Calculated properties

According to HSE06+D3, BiSeBr (space group P63mc) has a volume per atom of 32.3 A^3/atom. At the HSEsol level, WRh3 (space group Pm-3m, cubic) shows a volume per atom of 13.6 A^3/atom. In experiments on WRh3 (P63/mmc), the volume is 14.00 Å³/atom (diffraction). According to SOGGA, MgBi2O6 (space group P-421m, tetragonal) has a volume per atom of 13.1 A^3/atom. At the PET-OMat-S (machine-learned potential) level, MoSi2C3 (space group Cmc21, orthorhombic) shows a volume per atom of 11.3 A^3/atom. According to HSE, Ta5WMn4 (space group P4/mmm, tetragonal) (pressure: 6 GPa) has a volume per atom of 14.4 A^3/atom. At the GGA-PBEsol level, Al5GaP5As (space group Pmm2, orthorhombic) shows a volume per atom of 20.8 A^3/atom. At the HISS level, VTaSe4 (space group P2/c, monoclinic) (remark: doubtful) shows a volume per atom of 22.1 A^3/atom. At the GGA-PBEsol level, Ir7Ge3Si (space group P-6m2, hexagonal) (remark: doubtful: it relaxed to a cell whose proportions differ from the given one's by over 8%) shows a volume per atom of 14.9 A^3/atom. At the GGA-PBEsol level, In5Sb3As2 (space group C2) shows a volume per atom of 31.9 A^3/atom. According to r²SCAN, BaSrRhGe (space group R3m) has a volume per atom of 35.2 A^3/atom. According to SevenNet-l3i5 (machine-learned potential), Ru4NiSi5 (space group C2/m) has a volume per atom of 12.6 A^3/atom. At the r²SCAN level, LiAlPb2O6 (space group R3, rhombohedral) shows a volume per atom of 11.5 A^3/atom. According to r²SCAN, BaAgAlF6 (space group P312, trigonal) (pressure: 1.5 GPa) has a volume per atom of 15.7 A^3/atom. At the r²SCAN level, CaMoO4 (space group P4/nbm) shows a volume per atom of 12.9 A^3/atom. As measured, CaMoO4 (I41/a) has a volume of 12.99 Å³/atom (298 K, diffraction). According to MACE-MPA-0 (machine-learned potential), Cd3Be5S4Se4 (space group P3m1, trigonal) has a volume per atom of 20.0 A^3/atom. At the GGA-PBEsol level, Ba4NiAgO8 (space group Cmmm, orthorhombic) (-1% strain applied along the [100] axis) shows a volume per atom of 14.9 A^3/atom. At the GGA-PBEsol level, SrAg2S2 (space group I41/amd, tetragonal) shows a volume per atom of 22.9 A^3/atom. At the GGA-PBEsol level, MgGaScSe2STe (space group P1, triclinic) shows a volume per atom of 27.3 A^3/atom. According to PET-OMat-S (machine-learned potential), PbCdTe2 (space group P4/mmm, tetragonal) has a volume per atom of 29.9 A^3/atom. According to OFR2, Mg2Ga (space group P-62c, hexagonal) (pressure: 2 GPa) has a volume per atom of 18.6 A^3/atom. Experimentally, Mg2Ga (P-62c) at ambient pressure has a volume of 20.15 Å³/atom (diffraction). At the BEEF-vdW level, CuAgB2Se4 (space group I-4) (+1.5% biaxial strain in the (001) plane) shows a volume per atom of 19.0 A^3/atom. According to BEEF-vdW, In3GaAsSb3 (space group R3m) (+0.8% biaxial strain in the (10-10) plane) has a volume per atom of 34.3 A^3/atom. At the PET-OMat-S (machine-learned potential) level, Sc3CuO (space group Cmcm) shows a volume per atom of 16.3 A^3/atom. At the GGA-PBEsol level, Zr3WSe6 (space group R-3) shows a volume per atom of 21.1 A^3/atom. According to optB88-vdW, AuAlTiSe4 (space group I-4, tetragonal) has a volume per atom of 26.1 A^3/atom. According to TPSS, K2NiF4-type calcium orthogermanate (+1% strain applied along the [110] axis) has a volume per atom of 12.1 A^3/atom. Experiment gives unstrained Ca2GeO4 (Pnma) a volume of 14.46 Å³/atom (295 K, diffraction). According to optPBE-vdW, K2HgSe2 (space group C2/m, monoclinic) has a volume per atom of 37.6 A^3/atom. According to HSEsol, Y3CoC4 (space group C2/m) has a volume per atom of 14.0 A^3/atom. At the MACE-MPA-0 (machine-learned potential) level, FePtCuNi2 (space group Cm, monoclinic) (R3m site ordering, fraction of unlike pairs = 40%) shows a volume per atom of 12.6 A^3/atom. At the MACE-MPA-0 (machine-learned potential) level, FePt4Ni4 (space group I4/mmm, tetragonal) (-1.6% strain applied along the [100] axis) shows a volume per atom of 13.2 A^3/atom. At the r2SCAN+SOC level, SrPd2AsP3 (space group Imm2, orthorhombic) (biaxially strained by +0.8% in the (010) plane) shows a volume per atom of 20.5 A^3/atom. According to GGA-PBEsol, Na2UF8 (space group I4/mmm) (+2.4% biaxial strain in the (001) plane) has a volume per atom of 15.4 A^3/atom.